crystal & symmetry & case & functional & remark & volume [Å³ per atom] & expt. \\
\hline
Ba1 Pt1 Sn1 & P-6m2, no. 187 & - & rev-vdW-DF2 & - & 29.3 & - \\
Ag2 B2 Se1 Te3 & C2, no. 5 & - & HSE06 & - & 22.8 & - \\
Sc2ZnSnO6 & R3 & - & rigid-ion Morse (force field) & - & 11.5 & - \\
magnesium selenide (MgSe) & Cmc2$_{1}$, no. 36 & - & PET-OMAD-S (machine-learned potential) & - & 26.1 & - \\
Hf2 N2 Se1 & Immm, no. 71 & - & r2SCAN+D3(BJ) & - & 17.3 & - \\
Ag7P & Fm-3m & - & GFN1-xTB (tight binding) & - & 18.2 & - \\
Ba1 Pt3 & R-3m, no. 166 & -3% uniaxial deformation along [11-20] & HSE06 & - & 24.1 & - \\
Nb10FeRe & I4/mmm & - & MACE-MPA-0 (machine-learned potential) & - & 17.4 & - \\
S3 Se1 Sn1 V1 & P3m1, no. 156 & - & r2SCAN+D3(BJ) & - & 21.2 & - \\
Ge2 Si2 V1 W1 & P4mm, no. 99 & - & PET-OMAD-S (machine-learned potential) & - & 13.8 & - \\
Hf2 Ir9 Ti1 & P-3m1, no. 164 & - & PBEsol & - & 14.8 & - \\
In2 La1 Mg1 Zn1 & I-4m2, no. 119 & - & PBEsol+D3(BJ) & - & 22.9 & - \\
Al1 Hg2 & Cmmm, no. 65 & - & SCAN+rVV10 & doubtful: it relaxed to a cell whose proportions differ from the given one's by over 8% & 21.7 & - \\
PtCoO$_{2}$ delafossite & - & - & GAM & - & 11.0 & - \\
O3 Pt1 Sr1 & Imma, no. 74 & - & r2SCAN & - & 12.5 & - \\
GaAlSe3 & R3c & - & PET-OMAD-S (machine-learned potential) & - & 20.8 & - \\
Ge2 O8 Si1 Sn1 & Cmmm, no. 65 & - & SCAN & - & 9.6 & - \\
lonsdaleite silicon & - & - & GFN1-xTB (tight binding) & - & 22.0 & Si (Fd-3m): volume = 20.02 Å³/atom (298 K, diffraction) \\
MnPd5 & P-62m & - & HISS & not the ground state & 15.2 & - \\
Al1 As2 Ga2 P1 & I-4m2, no. 119 & pressurized to 1 GPa & PBEsol & - & 21.6 & - \\
Al6 As5 P1 & P-4m2, no. 115 & pressurized to 1 GPa & PBEsol & - & 22.2 & - \\
AgPN2 & I-42d & at 4 GPa & r2SCAN & - & 10.8 & - \\
Au2 Cs4 P1 Sb1 & Amm2, no. 38 & - & PBEsol & - & 37.0 & - \\
Cd1 Hg2 Te4 Zn1 & Amm2, no. 38 & - & PBEsol & - & 32.7 & - \\
zinc-blende CdSe & F-43m & - & optB88-vdW & - & 29.6 & CdSe (P63mc): volume = 28.05 Å³/atom (diffraction) \\
CdP2 & Pna21 & - & PBEsol+D3 & - & 22.2 & volume = 23.07 Å³/atom (diffraction) \\
Hf1 N2 Zr1 & P-3m1, no. 164 & - & PBEsol & - & 11.6 & - \\
Al1 N2 Sc1 & P4/mmm, no. 123 & pressurized to 6 GPa & r2SCAN & - & 9.8 & - \\
Cd1 Mg2 Se4 Zn1 & R3m, no. 160 & - & r2SCAN & - & 26.0 & - \\
cadmium bromide (CdBr$_{2}$) & Fm-3m, no. 225 & - & HSE06 & - & 28.0 & - \\
Mg1 Sb2 Si1 & I-42d, no. 122 & - & AM05 & - & 30.2 & - \\
Hf4N2AsSb & P-6m2 & - & SevenNet-l3i5 (machine-learned potential) & doubtful: it relaxed to a cell whose proportions differ from the given one's by over 8% & 16.1 & - \\